Computed values

1. SnZnCdO4 (Pmma), ε_biax = -1.6% in the (001) plane: PBE calculated electronic band gap 0.34 eV
2. MoWO6 (P4cc), ε_biax = -0.5% in the (100) plane: PBE0@PBE calculated E_g (direct) 3.085 eV
3. LaScAl2O6 (Imm2): PBE lowest zone-centre optic mode frequency (negative when imaginary) -114.1 cm^-1, orientationally averaged electronic relative permittivity ε_r,∞ 4.582, mean long-wavelength refractive index 2.141
4. Cd4CaSrSb4 (P-3m1), ε_biax = -1% in the (0001) plane: PBEsol V/N 28.4 A^3/atom
5. MgZnNBr (R3m), at 0.5 GPa: RPBE+D3 m_e* 0.15 m0
6. Ti2NbTa2C5 (R3m), -0.5% biaxial strain in the (10-10) plane: PBE V/N 10.8 A^3/atom
7. GaYN2 (P4/mmm): PET-MAD-S 1.6 (machine-learned potential) formation enthalpy -0.86 eV per atom
8. TiMnSrSe4 (Imma), ε_biax = -3% in the (001) plane: PBEsol longest center-to-vertex distance in the Ti coordination polyhedron 2.616 Å, strain component in the direction normal to (001) 2.935 %
9. LaCd4Ba (F-43m), +0.75% axial strain in the [001] direction: PET-OMAD-S (machine-learned potential) energy relative to the unstrained structure 0.226 meV atom⁻¹, uniaxial stress σ (positive in tension) 0.363 GPa
10. ReVS2Se2 (P-6m2): LDA total magnetic moment per atom 0.07 μB per atom
11. pyrite-type platinum diantimonide (Pa-3): r2SCAN unit-cell parameter a 6.501 Å, theoretical density 10.60 g/cc, mean NN distance 2.696 Å, minimum first-shell coordination distance d_min of Pt 2.696 Å, longest center-to-vertex distance in the Pt coordination polyhedron 2.696 Å [experiment: a = 6.428 Å, density = 10.91 g/cm³ (geversite, from X-ray cell)]
12. PbTiBa2O6 (Amm2): LDA+U (remark: doubtful) directionally averaged hole effective mass (harmonic mean) 0.565 m0
13. tetragonal BaTiO3 (P4mm), -0.75% biaxial strain in the (001) plane: PBEsol V/N 12.6 A^3/atom [experiment: unstrained BaTiO3 (P4mm): volume = 12.86 Å³/atom (diffraction)]
14. zinc-blende aluminum arsenide (F-43m): GFN1-xTB (tight binding) V/N 21.7 A^3/atom [experiment: volume = 22.67 Å³/atom (diffraction)]
15. vacancy-ordered double perovskite rubidium hexachlorostannate (Fm-3m): SCAN V/N 28.7 A^3/atom [experiment: volume = 28.94 Å³/atom (diffraction)]
16. Zn3BeTe4 (P3m1), +5.4% shear, axes [1-100] and [0001]: r2SCAN energy relative to the unstrained structure 5.712 meV atom⁻¹, shear stress 1.250 GPa